Simulation summary

rocksalt magnesium sulfide | r2SCAN+D3 | ΔH_f: -1.7 eV/atom [experimental value: formation enthalpy = -346 kJ/mol, or -1.793 eV/atom (298.15 K)]
Ruddlesden–Popper Ti2Sr3O7 (I4/mmm) | HSEsol | ΔH_f: -3.3 eV/atom
spinel cobalt chromite, geometry: r2SCAN+U | RPA (remark: from ferromagnetic hcp Co, antiferromagnetic bcc Cr and O₂ molecules) | ΔH_f: -2.0 eV/atom [experimental value: formation enthalpy = -342.1 kcal/mol (298 K)]
gallium trichloride (C2/m) | PET-MAD (a learned potential that was trained on r2SCAN), at its own relaxed structure and not DFT's | ΔH_f: -1.3 eV/atom [experimental value: formation enthalpy = -525 kJ/mol, or -1.36 eV/atom (298 K, thermochemical tables)]